Calculations on a vanadium atom occupying a Ti lattice site (site 1 of 3) in Al2C4Ta3Ti3 (space group P3m1) (V doping level: 11.1%) with r²SCAN yield a lattice constant a of 3.091 Å, a lattice constant c of 18.67 Å, a mean distance from the doped site to its 3 nearest neighbours of 2.007 Å and a change in volume per atom of -0.859 %. With PBE, we obtain for 2-MnP4 (space group P-1) a lattice constant a of 5.112 Å, a lattice constant b of 5.836 Å, a lattice constant c of 5.866 Å, a density of 4.055 g/cm³, a mean distance to the nearest neighbour of 2.217 Å and a shortest distance between two atoms of 2.193 Å. When MnP4 (P-1) is measured, a = 5.861, b = 5.104, c = 5.836 Å (diffraction, on the paper's own axes) and the density is 4.065 g/cm³ (triclinic 2-layer (2L), 298 K, X-ray density). Calculations on BiIn (space group F-43m) with r²SCAN yield a lattice constant a of 6.758 Å. Calculations on the Al_Si defect in CGe3Si4 (space group P-43m) (1 in every 16 substituted) with PBE yield a lattice constant a of 5.308 Å, a mean distance from the doped site to its nearest neighbour of 2.083 Å and a change in volume per atom of 0.515 %. With PBEsol, we obtain for a (001) thin film of Co (approximately 9 Å thick) a lattice constant a of 2.458 Å and a mean distance to the nearest neighbour of 2.415 Å. With PBE, we obtain for Sb substituting for Ta in TaNbN2 (space group Pmm2) (under -1% of biaxial strain in the (010) plane ({11-20} on the underlying hexagonal axes), 12.5% Sb) a lattice constant a of 2.862 Å, a lattice constant b of 2.994 Å, a lattice constant c of 5.069 Å, a mean distance from the doped site to its 6 nearest neighbours of 2.365 Å and a change in volume per atom of 0.666 %. Calculations on GeTeTh (space group I4/mmm) with r²SCAN yield a lattice constant a of 4.230 Å and a lattice constant c of 18.42 Å. Calculations on trigonal Te with PBE+D3(BJ) yield a lattice constant a of 4.374 Å and a lattice constant c of 5.936 Å. In experiments on it, a = 4.457, c = 5.927 Å (A8 (Se type), hexagonal, 298 K). Calculations on Bi2ClO4Y (space group P4/mmm) with PBE yield a lattice constant a of 3.895 Å and a lattice constant c of 9.084 Å. In experiments on it, a = 3.85, c = 8.884 Å (synchrotron powder XRD). Calculations on As substituting for P in InP3 (space group R-3m) (16.7% As) with r²SCAN yield a lattice constant a of 7.553 Å, a lattice constant c of 10.16 Å, a mean distance from the doped site to its 2 nearest neighbours of 2.325 Å and a change in volume per atom of 2.571 %. With PBEsol, we obtain for schafarzikite-type O4Sb2Zn a lattice constant a of 8.429 Å and a lattice constant c of 6.000 Å. Measurements on it find a = 8.501, c = 5.921 Å (powder, 300 K). Calculations on IrO4W (space group P-421m) with PBEsol yield a lattice constant a of 4.576 Å, a lattice constant c of 6.305 Å, a density of 11.07 g/cm³, a mean distance to the nearest neighbour of 1.951 Å and a shortest distance between two atoms of 1.921 Å. Calculations on In substituting for Si (site 2 of 2) in LaSi2TaO8 (space group I-4m2) (1 in 6) with PBE yield a lattice constant a of 6.846 Å, a lattice constant c of 6.634 Å, a mean distance from the doped site to its 4 nearest neighbours of 2.111 Å and a change in volume per atom of 7.286 %. With r²SCAN, we obtain for the Ge_As defect in As2OSr4 (space group I4/mmm) (1 in every 10 substituted) a lattice constant a of 4.873 Å, a lattice constant c of 16.32 Å, a mean distance from the doped site to its 9 nearest neighbours of 3.396 Å and a change in volume per atom of 0.445 %. With r2SCAN+D3(BJ), we obtain for Bi substituting for Se in In2TeSe (space group R3m) (1 in 7) a lattice constant a of 4.220 Å, a lattice constant c of 25.75 Å, a mean distance from the doped site to its 3 nearest neighbours of 2.876 Å and a change in volume per atom of 0.963 %. With PBE, we obtain for the Al_Ge defect in wurtzite CGe (1 in every 24 substituted) a lattice constant a of 3.248 Å, a lattice constant c of 5.350 Å, a mean distance from the doped site to its 4 nearest neighbours of 2.015 Å and a change in volume per atom of 0.046 %. Calculations on AgO (space group P42/mmc) with r²SCAN yield a lattice constant a of 3.235 Å and a lattice constant c of 5.548 Å. Calculations on As2Ni4Zr (space group P42/mnm) with PBEsol yield a lattice constant a of 6.992 Å, a lattice constant c of 3.719 Å, a density of 8.693 g/cm³, a mean distance to the nearest neighbour of 2.396 Å and a mean distance from Zr to its 18 nearest neighbours of 3.004 Å. Calculations on MnZnCl4 (space group C2/m) with rVV10 yield a lattice constant a of 11.72 Å, a lattice constant b of 3.648 Å, a lattice constant c of 6.336 Å, a density of 3.267 g/cm³, a mean distance to the nearest neighbour of 2.513 Å and a β of the conventional cell of 100.4 °. With PBEsol, we obtain for the Sn_In defect (next to 4 Sb) in As2BIn4Sb3 (space group Cm) (1 in every 12 substituted) a lattice constant a of 7.484 Å, a lattice constant b of 4.318 Å, a lattice constant c of 17.98 Å, a mean distance from the doped site to its 4 nearest neighbours of 2.797 Å and a change in volume per atom of 0.635 %. With r²SCAN, we obtain for Sr substituting for Th in ThSc3As4 (space group Pm-3m) (1 in 4) a lattice constant a of 5.685 Å, a mean distance from the doped site to its 6 nearest neighbours of 2.857 Å and a change in volume per atom of 0.260 %. With PBEsol, we obtain for Si substituting for Sb (next to 4 Cu and 8 Ni) in Ni3Cu3Sb2 (space group P-4m2) (25% Si) a lattice constant a of 3.701 Å, a lattice constant c of 7.384 Å, a mean distance from the doped site to its 12 nearest neighbours of 2.543 Å and a change in volume per atom of -4.013 %. Calculations on the N_S defect in S2Sn (space group I41/amd) (1 in every 16 substituted) with r²SCAN yield a lattice constant a of 7.341 Å, a lattice constant c of 10.36 Å, a mean distance from the doped site to its 3 nearest neighbours of 2.202 Å and a change in volume per atom of -1.633 %. Calculations on Ga2InN5Sc2 (space group C2/m) with PBEsol yield a lattice constant a of 5.422 Å, a lattice constant b of 3.132 Å, a lattice constant c of 12.79 Å, a density of 6.397 g/cm³, a mean distance to the nearest neighbour of 2.186 Å and a mean distance from Ga to its 6 nearest neighbours of 2.155 Å. Calculations on CuO2Sn (space group P4mm) with PBE+D3(BJ) yield a lattice constant a of 3.830 Å, a lattice constant c of 4.241 Å, a density of 5.718 g/cm³, a mean distance to the nearest neighbour of 2.025 Å and a mean spacing of the layers of 4.241 Å. With PBE+D3(BJ), we obtain for CuGaSTe (space group Pm) a lattice constant a of 6.483 Å, a lattice constant b of 3.532 Å, a lattice constant c of 8.387 Å, a density of 5.138 g/cm³, a mean distance to the nearest neighbour of 2.381 Å and a β of the conventional cell of 99.67 °. With PBE, we obtain for CoNiSi (space group Pmn21) a lattice constant a of 3.699 Å, a lattice constant b of 4.957 Å, a lattice constant c of 7.076 Å, a density of 7.461 g/cm³, a mean distance to the nearest neighbour of 2.316 Å and a shortest distance between two atoms of 2.304 Å. With PBEsol, we obtain for the Pb_Sb defect in BaPtSb (space group P-6m2) (1 in every 8 substituted) a lattice constant a of 4.564 Å, a lattice constant c of 4.851 Å, a mean distance from the doped site to its 3 nearest neighbours of 2.698 Å and a change in volume per atom of 0.410 %. Calculations on the Te_I defect in vacancy-ordered double perovskite Cs2I6Pt (Te doping level: 4.17%) with r²SCAN yield a lattice constant a of 11.54 Å, a mean distance from the doped site to its nearest neighbour of 2.653 Å and a change in volume per atom of -0.636 %. Calculations on B2La3N3Ni2 (space group I4/mmm) with PBEsol yield a lattice constant a of 3.721 Å, a lattice constant c of 19.81 Å, a density of 7.239 g/cm³, a mean distance to the nearest neighbour of 2.024 Å and a shortest distance between two atoms of 1.445 Å. In the lab, it shows a = 3.712 Å (tetragonal) and a density of 6.942 g/cm³ (tetragonal, calculated from X-ray cell). With r²SCAN, we obtain for the Br_O defect (next to 2 Ta and 1 W) in O4TaW (space group Cmmm) (Br doping level: 6.25%) a lattice constant a of 7.245 Å, a lattice constant b of 6.878 Å, a lattice constant c of 2.891 Å, a mean distance from the doped site to its 3 nearest neighbours of 2.491 Å and a change in volume per atom of 5.615 %. With PBE, we obtain for the Se_S defect in a sheet of S2W (1 in every 24 substituted) a lattice constant a of 3.191 Å, a height between the outermost atoms of 3.337 Å, a mean distance from the doped site to its 3 nearest neighbours of 2.548 Å and a change in area per atom of 0.311 %.